DFT results

At the PBE0 level, pyrite-type RhSe2 (Pa-3) shows a lattice parameter a of 6.014 angstrom. Measurements on it find a = 6.002 Å (pyrite). According to BEEF-vdW, CsSbS2 (P21/c) has a cell volume per atom of 36.5 Å³ per atom. As measured, it has a volume of 32.64 Å³/atom (diffraction). At the HSE06+D3 level, CrBr3 (R-3) (remark: D3 may have made this false) shows a lattice parameter a of 6.262 angstrom and a c-axis length of 17.997 angstrom. Experiment gives it a = 6.302, c = 18.332 Å (rhombohedral BiI3 type, 300 K, hexagonal setting, powder diffraction). At the rVV10 level, AgBiP2S6 (P-1) shows a cell volume per atom of 22.6 Å³ per atom. Experiment gives it a volume of 21.67 Å³/atom (293 K, diffraction). According to DFT (PBE), orthorhombic SrH2 has a ΔHf of -0.54 eV atom⁻¹. In experiments on SrH2 (Pnma), the formation enthalpy is -43.1 kcal/mol, or -0.623 eV/atom (298.15 K). At the r2SCANh level, rock-salt VO (Fm-3m) (remark: in its own antiferromagnetic order) shows a net spin moment of 0.00 μB per atom. At the vdW-DF3-opt2 level, orthorhombic SnSe (Pnma) shows a compression modulus of 32 GPa. When SnSe (Pnma) is measured, the bulk modulus is 39.8 GPa (GeS-type orthorhombic (Phase I), powder, 300 K, EOS fit to synchrotron XRD P-V data). According to r2SCAN+D3, BaGa2Ge2O8 (P2_1/c) has a clamped-ion dielectric permittivity ε(∞) of 2.90. According to HSE06+D3, CsGeB3O7 (Pna21) has a lattice parameter a of 9.522 angstrom, a lattice constant b of 9.724 angstrom and a c-axis length of 6.993 angstrom. Measurements on it find a = 9.542, b = 9.823, c = 7.009 Å (293 K, diffraction, on the paper's own axes). At the RPBE level, β-Ga2O3 (C2/m) shows a lattice parameter a of 12.599 angstrom, a lattice constant b of 3.108 angstrom, a c-axis length of 5.928 angstrom and a unit cell parameter beta of 103.68 °. When it is measured, a = 4.982, c = 13.433 Å (298 K, on the paper's own axes). According to vdW-DF-cx, YNiC2 (Amm2) has a ΔHf of -0.44 eV atom⁻¹. At the r2SCANh level, Mg2Si (Fm-3m) shows a clamped-ion dielectric permittivity ε(∞) of 12.1. When Mg2Si (Fm-3m) is measured, the electronic permittivity is 13.3 (300 K, quoted from Madelung's handbook).